DFT results

## I2Mg, sheet
HSE06 results
computed band gap: 4.60 eV

## GeMg4Si (space group P4/mmm), 1/1 SL
HSE06 results
computed band gap: 0.40 eV

## PdPtAs4 (space group P-1), 1 + 1 superlattice
HSE06@PBE results
remark: doubtful: the k-points may have missed a band edge, or a crossing of bands
computed band gap: 0.72 eV

## LiNaNb2O6 (space group R3)
GW (G0W0@PBE) results
computed band gap: 4.62 eV

## AlIn3P4 (space group Cm)
PBE0@PBE results
computed band gap: 2.60 eV
observed: AlIn3P4 (alloy, P63mc): band gap 2.05 eV (nanostructure, 300 K, cathodoluminescence)

## C4GeSiSn2 (space group P-4m2), 1/1 SL
HSE06@PBE results
computed band gap: 1.98 eV

## TaNbW2S4Se4 (space group Pm), 1 + 1 superlattice
r2SCAN+D3(BJ) results
computed band gap: 0.00 eV

## SnGeSi4 (space group I-4m2), 1 + 1 superlattice
GW (G0W0@PBE) results
computed band gap: 0.76 eV

## SnGeS2Se2 (space group P3m1), 1 + 1 superlattice
GW (G0W0@PBE) results
computed band gap: 0.66 eV

## GeSi (space group Pmma), 4/4 SL
LAK results
computed band gap: 0.85 eV
observed: Si0.5Ge0.5 (alloy, amorphous): optical gap 1.45 eV (film, hydrogenated a-Si,Ge:H, about 50 at.% Ge, glow discharge, Tauc plot)

## AsBiSe2Te, sheet, bilayer, parallel stacking, Te over Se
HSEsol results
computed band gap: 0.75 eV

## O6SnSr2Ti (space group P4/mmm)
PBEsol results
computed band gap: 1.93 eV

## GeHgSe2, sheet
HSE06 results
computed band gap: 0.58 eV

## Hf4CN (space group I-4m2)
PBE results
computed band gap: 0.00 eV

## InGaS2, sheet
PBE+D3(BJ) results
computed band gap: 1.96 eV

## CoMnNi2Pd2Pt2 (space group Pmmm), 1/1 SL
r²SCAN results
computed band gap: 0.00 eV

## SnS2, sheet, two layers, parallel, S over Sn
HSEsol results
computed band gap: 2.09 eV

## STeW (space group P63mc)
HSE06@PBE results
computed band gap: 0.86 eV

## InN2P, sheet
LDA results
computed band gap: 0.00 eV

## BiSbSe2Te, sheet, bilayer, parallel stacking, Se over Sb
LDA results
computed band gap: 0.60 eV

## PtS2, sheet, parallel-stacked bilayer, S on top of S
HSE06@PBE results
computed band gap: 2.13 eV

## rutile HfO2 (space group P42/mnm)
HSEsol results
computed band gap: 5.51 eV
observed: HfO2 (phase not stated): band gap 5.5 eV (bulk)

## orthorhombic S2Si
PBE+D3(BJ) results
computed band gap: 2.56 eV

## CN2NbTaTi (space group P1), 2/2 SL
optB88-vdW results
computed band gap: 0.00 eV